DFT results

When rhombohedral Mg3CdTeS3 (R3m, No. 160) is calculated with SCAN+rVV10, the volume is 25.3 Å³ per atom.
When cubic HgTe (F-43m, No. 216) is calculated with BLYP, the volume is 39.1 Å³ per atom. Experimentally, it has a volume of 33.70 Å³/atom (diffraction).
When tetragonal AgIn3As2Se2 (P-4m2, No. 115) is calculated with N12-SX, the volume is 28.3 Å³ per atom.
When rhombohedral BaCaBiAsO6 (R3, No. 146) is calculated with HSE06, the volume is 13.8 Å³ per atom.
We ran PET-MAD-S 1.6 (machine-learned potential) on orthorhombic CdSi (Cmcm, No. 63) and found that its volume is 22.2 Å³ per atom.
We ran r2SCAN on monoclinic MgAgGaSe3 (Cm, No. 8) and found that its volume is 25.4 Å³ per atom.
When Sr2CdB2O6 (C2/m) is calculated with SCAN+rVV10, the volume is 12.2 Å³ per atom.
When tetragonal Sc2HfAlC (P4/mmm, No. 123) is calculated with MACE-MPA-0 (machine-learned potential), the volume is 17.9 Å³ per atom.